| formula | symmetry | case | method | remark | result | experiment |
|---|---|---|---|---|---|---|
| SiGe | No. 25 | under biaxial strain of +3% in the (001) plane, other dimensions fixed | PET-MAD-S 1.6 (machine-learned potential) | without LO-TO splitting | maximum zone-center phonon frequency (no LO-TO splitting) 443 1/cm | Si0.5Ge0.5 (diamond-type random alloy, Fd-3m): highest zone-centre phonon 490 cm⁻¹ (film, 300 K, Raman scattering) |
| Si5Ge7N16 | No. 1 | - | revPBE | doubtful | orientationally averaged effective hole mass (harmonic average) 1.454 m0 | - |
| thortveitite-type indium digermanate | - | [001] axis strained uniaxially by +2.4% | PBEsol | - | computed bandgap 1.93 eV | unstrained In2Ge2O7 (C2/m): band gap 4.43 eV |
| tungstia | No. 130 | at p = 8 GPa | r²SCAN | - | volume per atom 12.6 Å³/atom | WO3 (P4/ncc) at ambient pressure: volume 13.74 Å³/atom (diffraction) |
| ScPdSb | No. 216 | in the ScNiSb lattice | r²SCAN | - | modulus of rigidity (Hill average) 67.35 GPa; aggregate Young's modulus Y (VRH) 180.6 GPa; stiffness matrix element C11 263.4 GPa; stiffness matrix element C12 151.8 GPa; stiffness matrix element C44 76.33 GPa | - |
| YHfZr2 | No. 156 | - | MACE-MPA-0 (machine-learned potential) | - | bulk modulus 84 GPa | - |
| Mn4HgPb | No. 187 | -1.2% (10-10) biaxial strain | PBEsol | - | magnetic moment 0.04 Bohr magnetons per atom | - |
| C54-titanium disilicide | - | - | PET-MAD-S 1.6 (machine-learned potential) | - | volume per atom 13.9 Å³/atom | volume 14.14 Å³/atom (diffraction) |
| B2 NiMn | Pm-3m | - | PBEsol | - | volume per atom 11.8 Å³/atom | volume 13.23 Å³/atom (diffraction) |
| Eu3In4Si6 | No. 164 | - | PBE+U | - | volume per atom 24.9 Å³/atom | - |
| indium(II) telluride | - | ultrathin sheet, in the InSe lattice | LDA | - | E_vac − E_VBM 4.87 eV | - |
| rubidium auride | No. 221 | +2.25% (001) biaxial strain | RPBE | - | volume per atom 44.2 Å³/atom | unstrained RbAu (Pm-3m): volume 34.41 Å³/atom (293 K, diffraction) |
| PdNiSi4 | No. 166 | - | PBE | doubtful: it includes the strain energy of another functional's geometry | heat of formation -0.22 eV/atom | - |
| Pb2SeTe | No. 166 | - | LDA | without LO-TO splitting | maximum zone-center phonon frequency (no LO-TO splitting) 127 1/cm | - |
| hcp elemental lithium | - | [11-20]–[1-100] shear strain: +3.6% | PBE | - | softest optical mode frequency at q = 0 (negative if unstable) 117.2 1/cm | - |
| Li2CdSnS4 | Pmn21 | - | LDA | - | CBM effective mass 0.25 m0 | - |
| MnCoNi2 | No. 47 | [100] axis strained uniaxially by -2.4% | PBEsol | - | density of states N(E) averaged over approximately EF ± 0.4 eV 1.290 states/eV per atom; largest local magnetic moment (spin contribution) 2.767 μ_B; strain-induced change in total energy 6.029 meV per atom; σ_uniaxial (tensile > 0) -7.668 GPa | - |
| rutile hafnium(IV) oxide | No. 136 | -0.8% (001) biaxial strain | PBEsol | without LO-TO splitting | maximum zone-center phonon frequency (no LO-TO splitting) 813 1/cm | unstrained HfO2 (P21/c): highest zone-centre phonon 773 cm⁻¹ (Raman scattering) |
| Li3Ag3Sn2 | No. 25 | - | r²SCAN | - | volume per atom 18.0 Å³/atom | - |
| GaAlP2 | No. 160 | +3% (0001) biaxial strain | PBEsol | - | softest optical mode frequency at q = 0 (negative if unstable) 91.48 1/cm | - |
| L12 Fe3Al | Pm-3m | no spin | PBEsol | - | density of states N(E) averaged over approximately EF ± 0.4 eV 2.216 states/eV per atom; ΔE relative to the FM-initialized calculation 342.9 meV per Fe atom | - |
| HfO | Fm-3m | - | PBEsol | - | density of states N(E) averaged over approximately EF ± 0.2 eV 0.462 states/eV per atom; average vF 7.566 10⁵ m/s | - |
| PbZnS2 | No. 166 | - | r²SCAN | doubtful: it includes the strain energy of another functional's geometry | heat of formation -0.62 eV/atom | - |
| Fe3Ni3Si2 | No. 47 | -2% (100) biaxial strain | PBE | - | magnetic moment 0.81 Bohr magnetons per atom | - |
| PtCuGa2 | P4/mmm | - | PBEsol | - | bulk modulus 150 GPa | - |
| In4BP4As | No. 44 | - | SCAN | - | heat of formation -0.09 eV/atom | - |
| MnCo4Ni3 | No. 115 | [001] axis strained uniaxially by +2% | MEAM (force field) | - | strain-induced change in total energy 2.112 meV per atom; σ_uniaxial (tensile > 0) 3.061 GPa | - |
| fcc elemental iron | No. 225 | - | CHGNet 0.3.0 (machine-learned potential) | not the ground state | volume per atom 10.7 Å³/atom | volume 11.89 Å³/atom (diffraction) |
| AgPbSi | P63/mmc | - | r²SCAN | doubtful | density of states N(E) averaged over approximately EF ± 0.2 eV 0.358 states/eV per atom | - |
| BaO6BrCl | No. 9 | +0.8% (010) biaxial strain | PBEsol | - | strain-induced change in total energy 0.231 meV per atom; direction-averaged in-plane stress σip (positive for tension) 0.353 GPa | - |
| Ti6IrPd | No. 187 | - | PBEsol | - | density of states N(E) averaged over approximately EF ± 0.2 eV 1.403 states/eV per atom | - |
| TiMoCoAl | Pmmm | +3% biaxial strain in the (010) plane | EAM (force field) | doubtful: it relaxed to a cell whose proportions differ from the given one's by over 8%; without LO-TO splitting | maximum zone-center phonon frequency (no LO-TO splitting) 295 1/cm | - |